First-principles data

DFT-PBEsol gives Zr4PdAg [Cmmm, No. 65] a minimum optical phonon frequency ω_min at the Γ point (imaginary modes negative) of 34.82 cm-1. optB88-vdW predicts that La4Sb2S3 [P-3m1, No. 164] has a compression modulus of 35 GPa. DFT-HSE06 predicts that ordered Si0.5Ge0.5 [R-3m, No. 166] has a theoretical smallest valence-to-conduction band gap at the same k-point of 1.202 eV. DFT-r2SCAN gives Sr2SiGeO6 [P21] a volume of 14.6 A^3/atom. MACE-MPA-0 (machine-learned potential) gives Ti3VC2 [R-3m, No. 166] a minimum optical phonon frequency ω_min at the Γ point (imaginary modes negative) of 169.4 cm-1. DFT-HSE06 gives Mg2ZrTaN4 [P2/m] (remark: doubtful: it includes the strain energy of another functional's geometry) a heat of formation of -1.29 eV atom⁻¹. DFT (LDA) predicts that Hg3ZnSeSTe2 [Amm2, No. 38] has a compression modulus of 55 GPa. DFT (LDA) predicts that Heusler MnNi2Al has a DOS near EF (about ±0.2 eV) of 0.691 states/eV per atom, a Fermi velocity averaged over the Fermi surface of 4.211 10⁵ m/s, a spin polarisation in the vicinity of the Fermi level of -32.11 % and a largest atomic spin magnetic moment of 3.146 μB. DFT-r2SCAN gives chalcopyrite cadmium germanium phosphide [I-42d, No. 122] ((110) plane strained biaxially by -2%) a minimum optical phonon frequency ω_min at the Γ point (imaginary modes negative) of 62.10 cm-1. DFT-PBEsol gives Ni4Ag4Ge [I4/mmm] a net magnetic moment μ of 0.03 μB/atom. rev-vdW-DF2 predicts that ZrAl2Ge [I4/mmm, No. 139] has a volume of 17.5 A^3/atom. DFT-r2SCAN predicts that Hg3CdSe2Te2 [R3m, No. 160] (using the Hg3ZnSe2Te2 cell parameters) (remark: without LO-TO splitting) has a highest Γ-point phonon frequency of 178 cm-1. DFT-PBEsol predicts that AgZn2GaTe4 [I-42m, No. 121] (remark: without LO-TO splitting) has a highest Γ-point phonon frequency of 205 cm-1. DFT-r2SCAN predicts that CoNiZnSi [F-43m, No. 216] (remark: doubtful) has a net magnetic moment μ of 0.34 μB/atom. DFT-r2SCAN gives calcium peroxide [Immm, No. 71] (remark: without LO-TO splitting) a highest Γ-point phonon frequency of 902 cm-1. DFT-r2SCAN gives TiPtAl [P6_3/mmc, No. 194] (uniaxial [11-20] strain of -1.2%) a volume of 15.2 A^3/atom. HSEsol predicts that InGa2P3 [I-4m2, No. 119] ((001) plane strained biaxially by +3%) has a theoretical VBM–CBM gap of 1.61 eV. r2SCAN+rVV10 predicts that lutetium scandate [P2_1/m, No. 11] has a reciprocal of the direction-averaged inverse hole effective mass of 1.054 m0. DFT-PBEsol gives Ag2In2S3Se [C2, No. 5] a θD^el of 200.3 K. r2SCAN+SOC gives Hf2ZrAgN [P4/mmm, No. 123] a DOS near EF (about ±0.2 eV) of 0.445 states/eV per atom. DFT-PBEsol predicts that In2Ga3P3As2 [R3m, No. 160] ((11-20) plane strained biaxially by +1.5%) has a volume of 23.7 A^3/atom. DFT-r2SCAN gives CsAlTe2 [C2, No. 5] (remark: doubtful) a polycrystalline transverse sound velocity of 0.936 km/s and a θD^el of 86.42 K. MACE-MPA-0 (machine-learned potential) predicts that MgCd4S2Te3 [R3m] has a volume of 32.0 A^3/atom. DFT-HSE06 predicts that NbIr3 [Pm-3m, No. 221] has a minimum optical phonon frequency ω_min at the Γ point (imaginary modes negative) of 143.5 cm-1. DFT-r2SCAN predicts that Ga2AlPAs2 [P3m1, No. 156] has a minimum optical phonon frequency ω_min at the Γ point (imaginary modes negative) of 61.33 cm-1, a lattice thermal conductivity (κxx + κyy + κzz)/3 at 300 K of 37.70 W m-1 K-1, a phonon thermal conductivity κph in the plane normal to c at 300 K of 41.51 W m-1 K-1, a κL,c(300 K) of 30.10 W m-1 K-1 and a lattice thermal conductivity (κxx + κyy + κzz)/3 at 300 K with one isotope per element of 38.42 W m-1 K-1. DFT-r2SCAN gives Sc2Co3Ga [R-3m, No. 166] (uniaxial [1-100] strain of +0.5%) (remark: without LO-TO splitting) a highest Γ-point phonon frequency of 342 cm-1. DFT-r2SCAN gives epsilon-FeSi-type nickel monosilicide a unit cell dimension a of 4.465 Å, a D_calc of 6.477 g/cm³ and a mean nearest-neighbour (NN) spacing of 2.334 Å. Experimentally, NiSi (B31 (MnP type), Pnma) has a density of 5.86 g/cm³. PBEsol on HSE06 bands + spin-orbit coupling gives magnesium germanium nitride [P3m1, No. 156] (uniaxial [0001] strain of -2%) a directionally averaged electron mobility at 300 K of 615.4 cm2/V·s, an electron mobility μe in the loading direction at T = 300 K of 494.0 cm2/V·s and a μn (⊥ stress, avg., 300 K) of 676.1 cm2/V·s. DFT-r2SCAN gives Mg2ZnC3N6 [C2/m, No. 12] (at 16 GPa) a volume of 9.3 A^3/atom. DFT-HSE06 gives Ga3B2As4Sb [Cm] a theoretical smallest valence-to-conduction band gap at the same k-point of 0.738 eV. DFT-PBEsol predicts that Ag2MgZnAs2 [P-4m2, No. 115] (remark: without LO-TO splitting) has a highest Γ-point phonon frequency of 237 cm-1. DFT-HSE06 gives barium indate [C2/m, No. 12] a theoretical VBM–CBM gap of 3.17 eV. In experiments on Ba2In2O5 (Ima2), the optical gap is 2.94 eV (at an unstated temperature, by diffuse reflectance spectroscopy, on a polycrystal).